DFT results

trigonal ZrSSe (P3m1), atomically thin sheet, 2 layers; HSE06@PBE; computed smallest direct gap 2.256 eV
(11$\bar{2}$0) rhombohedral AlInO$_{3}$ surface (R3c), 10.3 Å film; DFT-PBEsol; computed smallest direct gap 1.854 eV
GeSi3 (C2/m), (100) surface, 18.9 Å film, hydrogen-capped; DFT-PBEsol; computed smallest direct gap 0.718 eV
(100) orthorhombic GeSiO$_{4}$ surface (Pmn2$_{1}$), 5.5 Å film; DFT-PBEsol; computed smallest direct gap 3.071 eV
LaLuO3 (P3m1), (11-20) surface, 7.5 Å film; PBE0@PBE; computed smallest direct gap 5.373 eV; vs observed: bulk LaLuO3 (perovskite, Pnma): optical gap = 5.6 eV
(11$\bar{2}$0) rhombohedral Al$_{2}$PSb surface (R3m), 12.4 Å film; DFT-r2SCAN; computed smallest direct gap 1.374 eV
(100) monoclinic MgZn$_{2}$O$_{3}$ surface (C2/m), 8.9 Å film; PBE+D3(BJ); computed smallest direct gap 0.505 eV; vs observed: MgZn2O3 (alloy, P63mc): band gap = 3.99 eV (film, optical transmission)
rhombohedral CsBrF$_{6}$ (R$\bar{3}$); HSE06@PBE; computed smallest direct gap 5.343 eV
(010) monoclinic Bi$_{2}$Sb$_{2}$S$_{3}$Te$_{3}$ surface (Cm), 8.3 Å film; DFT-PBEsol; computed smallest direct gap 1.082 eV
MgPbO2 (P4mm); HSE06@PBE; computed smallest direct gap 3.165 eV
(11$\bar{2}$0) rhombohedral NaSbSeTe surface (R3m), 4.2 Å film; HSE06@PBE; computed smallest direct gap 2.360 eV
(11$\bar{2}$0) rhombohedral B$_{2}$NP surface (R3m), 8.7 Å film; DFT-PBE; computed smallest direct gap 1.017 eV
(11$\bar{2}$0) trigonal HgZn$_{3}$S$_{4}$ surface (P3m1), 7.7 Å film; DFT-PBEsol; computed smallest direct gap 1.885 eV
(100) monoclinic InGaSeTe surface (C2), 12.7 Å film; DFT (LDA); computed smallest direct gap 0.890 eV
(001) cubic Na$_{3}$SbSe$_{4}$ surface, 7.4 Å film; revPBE+D3(BJ); computed smallest direct gap 1.619 eV
(010) orthorhombic Au$_{2}$O$_{3}$ surface (Fdd2), 12.8 Å film; DFT-PBEsol; computed smallest direct gap 0.288 eV
tetragonal ScTaO$_{4}$ (I$\bar{4}$m2); DFT-HSE06; computed smallest direct gap 4.469 eV
zinc-blende CdS (F-43m), (110) surface, 10.5 Å film; DFT-PBE; computed smallest direct gap 1.555 eV; vs observed: bulk CdS (sphalerite, F-43m): band gap = 2.42 eV (298 K)
monoclinic ScBi$_{2}$SbTe$_{6}$ (Cm); DFT-HSE06; computed smallest direct gap 1.096 eV
(11$\bar{2}$0) trigonal Cd$_{2}$PI surface (P3m1), 4.3 Å film; DFT-PBE; computed smallest direct gap 2.698 eV
(0001) A-type Lu$_{2}$O$_{3}$ surface, 17.2 Å film; DFT-PBE; computed smallest direct gap 3.763 eV; vs observed: bulk Lu2O3 (cubic, Ia-3): band gap = 5.8 eV
ε-FeSi (P213); optB88-vdW; computed smallest direct gap 0.181 eV; vs observed: smallest direct gap = 0.08 eV (single crystal, 4.2 K, infrared reflectivity and THz spectroscopy)
In2PBr (Pmn21), sheet, 2 layers; PBE+D3(BJ) (remark: doubtful: the k-points may have missed a band edge, or a crossing of bands); computed smallest direct gap 1.112 eV
BiNbS2Se2 (Pm), sheet, 1 layer; DFT-HSE06 (remark: doubtful: the step to a band edge, which was taken from another method's bands, may not hold here); computed smallest direct gap 0.770 eV